Within rev-vdW-DF2, Th2Cs2As3 [R-3m, no. 166] is found to have an E_f of -0.98 eV/atom.
Within r2SCAN, Zr7C4O2N2 [P-3m1, no. 164] is found to have a mass per unit volume of 6.27 g/cm^3, an E_hull (compound itself excluded from the hull) of 89 meV atom⁻¹, an atomization energy per atom of 7.46 eV/atom and an electronic density of states at the Fermi level N(E_F) of 0.21 per eV per atom.
When SnFe3 (P63/mmc) is measured, the volume is 13.98 Å³/atom (diffraction). Within r2SCAN, SnFe3 [R-3m, no. 166] is found to have an atomic volume of 14.1 Å^3/atom.
Within r2SCAN+rVV10, SnAl2BeP4 [I-4, no. 82] is found to have a magnetic moment per atom of 0.00 μB/atom.
Bi2Hf(110) [Pnnm, no. 58] was studied in r2SCAN+rVV10, where its surface formation energy equals 0.91 J m⁻².
B3AsP2 [Imm2, no. 44] was studied in HSE06+D3, where its atomic volume equals 11.9 Å^3/atom.
Zn2Y11SrS10 [P4/nmm, no. 129] was studied in r2SCAN, where its magnetic moment per atom equals 0.00 μB/atom.
Within HSE06, AlAgGeS4 [I-4, no. 82] is found to have an E_f of -0.68 eV/atom.